DFT results

We ran r²SCAN+D3(BJ) on 2H-SnS2 [P-3m1] (-2% uniaxial strain along [1-100]) and found that its lowest optical phonon at the zone centre (negative if imaginary) is 205.4 cm⁻¹, its mean lattice thermal conductivity at 300 K is 12.51 W/(m K), its lattice thermal conductivity across the c axis at 300 K is 17.52 W/(m K), its lattice thermal conductivity along the c axis at 300 K is 2.488 W/(m K) and its mean lattice thermal conductivity at 300 K with a single isotope of each element is 12.81 W/(m K). In experiments on SnS2 (P-3m1), the thermal conductivity is 3.45 W/(m K) (nanostructure, 16 nm, in the basal plane, 295 K, microfabricated thermoelectric measurement platform).

We ran HSE06 on HgZn$_2$SeTe$_2$ [Imm2, no. 44] (+1% [010] uniaxial strain, lateral dimensions fixed) and found that its lowest optical phonon at the zone centre (negative if imaginary) is 30.94 cm⁻¹.

When ZnCN$_2$ [I$\bar{4}$m2, no. 119] is calculated with LDA, the lowest optical phonon at the zone centre (negative if imaginary) is 187.3 cm⁻¹, the mean electronic relative permittivity is 3.792, the long-wavelength refractive index (mean over directions) is 1.947 and the birefringence (extraordinary less ordinary index) is 0.679.

When C$_2$BiO$_3$ [C2/m, no. 12] ((100)-plane biaxial strain: -0.8%) is calculated with r²SCAN+D3(BJ), the lowest optical phonon at the zone centre (negative if imaginary) is 48.17 cm⁻¹.

We ran MACE-MPA-0 (machine-learned potential) on In$_2$Ga$_2$AsP$_2$Sb [P2, no. 3] ((100)-plane biaxial strain: +2%) and found that its lowest optical phonon at the zone centre (negative if imaginary) is 56.05 cm⁻¹.

When NaAgIn$_2$S$_4$ [I$\bar{4}$, no. 82] is calculated with PBEsol+D3, the lowest optical phonon at the zone centre (negative if imaginary) is 46.79 cm⁻¹.

When Hf$_3$Co$_2$In$_3$ [P$\bar{6}$2m, no. 189] is calculated with PBEsol, the lowest optical phonon at the zone centre (negative if imaginary) is 79.21 cm⁻¹.

When GaAlAsSb [Pmc2$_1$, no. 26] ((100)-plane biaxial strain: -0.5%) is calculated with PET-MAD-S 1.6+D3(BJ) (machine-learned potential), the lowest optical phonon at the zone centre (negative if imaginary) is 54.79 cm⁻¹.